DFT results

With DFT (PBEsol), we obtain for Ti3C2 in R-3m a resistivity times mean free path, ρλ (along c) of 26.60 10⁻¹⁶ Ω m².

With vdW-DF, we obtain for BrF₃PdRbTl in Pm (+2% biaxial strain parallel to (001)) an energy relative to the unstrained cell of 2.264 meV/atom and a mean in-plane stress, positive in tension of 0.701 GPa.

Calculations on boron monophosphide (BP) in P6̄m2 (-1% strain applied along the [11̄00] axis) with GW (G0W0 from HSE06) yield a calculated smallest direct gap of 1.399 eV. When BP (F-43m) is measured, the smallest direct gap is 4.25 eV (film, photo- and electroreflectance).

Calculations on Au₂InY₃ in P4/mmm (-2% biaxial strain parallel to (100)) with DFT (PBEsol) yield a calculated band gap of 0.00 eV.

Calculations on barium aluminum oxide (BaAl₂O₄) in Ama2 (+1% biaxial strain parallel to (001)) with DFT (PBEsol) (remark: without LO-TO splitting) yield a highest zone-center phonon frequency of 907 cm-1.

Calculations on dimagnesium silicate (Mg₂SiO₄) in Cmc2₁ (+2.4% biaxial strain parallel to (001)) with HSE12 yield a calculated smallest direct gap of 6.878 eV. In the lab, unstrained Mg2SiO4 (Pnma) shows an optical gap of 8.4 eV (optical absorption and reflectivity).

Calculations on Ga2Te5 in I4/m (+2.4% uniaxial strain along [001], other dimensions held) with DFT (PBEsol) (remark: without LO-TO splitting) yield a highest zone-center phonon frequency of 222 cm-1.

Calculations on Bi₂Pd in Pa3̄ with hybrid DFT (HSE06) yield a calculated band gap of 0.00 eV. Measurements on Bi2Pd (phase not stated) find a band gap of 0 eV (a metal, no gap).

With AM05, we obtain for In2Al5As7 in I-4m2 (remark: doubtful: it includes the strain energy of another functional's geometry) a formation energy of -0.33 eV/atom.

With DFT (r2SCAN), we obtain for AlP in P42/mnm (-3% biaxial strain in the (100) plane) a lowest optical phonon at the zone centre (negative if imaginary) of 59.98 cm⁻¹, a mean electronic relative permittivity of 7.241 and a long-wavelength refractive index (mean over directions) of 2.691. Experiment gives unstrained AlP (sphalerite, F-43m) an electronic permittivity of 7.5 (derived from refractive index measurements). Experiment gives unstrained AlP (zincblende, F-43m) a refractive index of 3 (298 K).

Calculations on Al₅C₃N in P6₃mc (+3% biaxial strain parallel to (101̄0)) with PET-MAD-S 1.6 (machine-learned potential) yield an energy relative to the unstrained cell of 21.14 meV/atom and a mean in-plane stress, positive in tension of 9.608 GPa.

Calculations on WCu2Al in P4/mmm with DFT (PBEsol) yield a lowest optical phonon at the zone centre (negative if imaginary) of 131.3 cm⁻¹.

Calculations on Ca₂SiZn₃ in R3̄m with MACE-MPA-0 (machine-learned potential) yield a volume of 19.3 Å³/atom.

Calculations on AgBaLiSe₄V in I4̄ with DFT (PBEsol) (remark: without LO-TO splitting) yield a highest zone-center phonon frequency of 329 cm-1.

With rev-vdW-DF2, we obtain for Be₂Pb₃S₅ in R3̄m a density of states within about 0.2 eV of the Fermi level of 0.088 states/eV per atom.

Calculations on Mo₉NbW₂ in Immm with PET-OMAD-S (machine-learned potential) yield a formation energy of -0.03 eV/atom.

With PET-OMat-S (machine-learned potential), we obtain for LiInAs in P-3m1 a formation energy of -0.44 eV/atom.

With DFT (LDA), we obtain for SrCaPt3Cu in R3m a density of states within about 0.4 eV of the Fermi level of 0.474 states/eV per atom.

Calculations on TiZrGe in P4/nmm (on the lattice of TiVGe) with MS0 (remark: doubtful: the average over energy may be far from the value at the Fermi level itself, and can even change the other way) yield a density of states within about 0.2 eV of the Fermi level of 0.517 states/eV per atom.

With DFT (r2SCAN), we obtain for MgSr₅ in P6̄2m (remark: doubtful: the average over energy may be far from the value at the Fermi level itself, and can even change the other way) a density of states within about 0.2 eV of the Fermi level of 0.982 states/eV per atom.

Calculations on KTlGeCl6 in F-43m with LDA+SOC yield a volume of 23.1 Å³/atom.

Calculations on Li4Sr3SnSiN6 in Cm with DFT (r2SCAN) yield a density of 4.320 g/cm³, a mean distance to the nearest neighbour of 2.032 Å, a lattice constant a of 6.161 Å, a lattice constant b of 10.21 Å, a lattice constant c of 6.382 Å and a β of the conventional cell of 92.61 °.

With hybrid DFT (HSE06), we obtain for BeHg₃S₄ in I4̄2m (-0.5% biaxial strain parallel to (001)) a calculated smallest direct gap of 1.387 eV, an energy relative to the unstrained cell of 0.257 meV/atom and a mean in-plane stress, positive in tension of -0.369 GPa.

With hybrid DFT (HSE06), we obtain for Al₃CuIn₂Y₃ in P6̄2m a density of states within about 0.2 eV of the Fermi level of 0.374 states/eV per atom.